Computed values

Cl3 Cs2 I3 Pt1 (space group R3m, #160) by SevenNet-l3i5 (machine-learned potential) -> average volume per atom 39.6 Å³ per atom
ordered CdSe$_{0.5}$Te$_{0.5}$ (space group R3m, #160) by DFT (PBEsol) -> average volume per atom 31.2 Å³ per atom
MgInB2C2 (space group Pmm2) by DFT (PBEsol) -> average volume per atom 11.6 Å³ per atom
ordered Hf$_{0.5}$Zr$_{0.5}$N (space group P4/mmm, #123) by DFT (PBE) -> average volume per atom 11.9 Å³ per atom
TiSi3O8 (space group P-4m2), P-4m2 order by DFT (PBEsol) -> average volume per atom 18.7 Å³ per atom
InGaP2 (space group P3m1) by MACE-MPA-0+D3(BJ) (machine-learned potential) -> average volume per atom 23.1 Å³ per atom
CuInGeSe4 (space group I-4), +1% biaxial strain in the (001) plane by SevenNet-0+D3(BJ) (machine-learned potential) -> average volume per atom 25.0 Å³ per atom
PbGe (space group F-43m), at 4.5 GPa by PET-OMAD-S (machine-learned potential) -> average volume per atom 29.0 Å³ per atom
copper cadmium gallium oxide CuCdGaO$_3$ (space group P3m1, #156), at a pressure of 8 GPa by AM05+U -> average volume per atom 10.4 Å³ per atom
rock-salt ScN (space group Fm-3m) by DFT (PBEsol) -> average volume per atom 11.1 Å³ per atom [experimental value: volume = 11.39 Å³/atom (diffraction)]
barium zinc nitride Ba$_2$ZnN$_2$ (space group I4/mmm, #139), biaxially strained by -2% in the (100) plane by DFT (PBEsol) -> average volume per atom 21.3 Å³ per atom [experimental value: unstrained Ba2ZnN2 (I4/mmm): volume = 22.51 Å³/atom (diffraction)]
ordered ZnS$_{0.5}$Se$_{0.25}$Te$_{0.25}$ (space group P3m1, #156), +1.5% uniaxial deformation along [0001] by DFT (PBEsol) -> average volume per atom 22.2 Å³ per atom
ordered K$_3$Ta$_{0.5}$Nb$_{0.5}$Se$_8$ (space group C2, #5) by DFT (PBE) -> average volume per atom 31.8 Å³ per atom
ordered Sn$_{0.5}$Si$_{0.5}$O$_2$ (space group Cmmm, #65), biaxially strained by -1% in the (001) plane by DFT (PBEsol) -> average volume per atom 9.8 Å³ per atom
yttrium aluminum nitride YAl$_4$N$_5$ (space group I4/m, #87) by PET-OMAD-S (machine-learned potential) -> average volume per atom 9.7 Å³ per atom
ordered Ga$_{0.5}$Al$_{0.5}$P (space group Pmn2$_1$, #31) by DFT (PBE) -> average volume per atom 20.9 Å³ per atom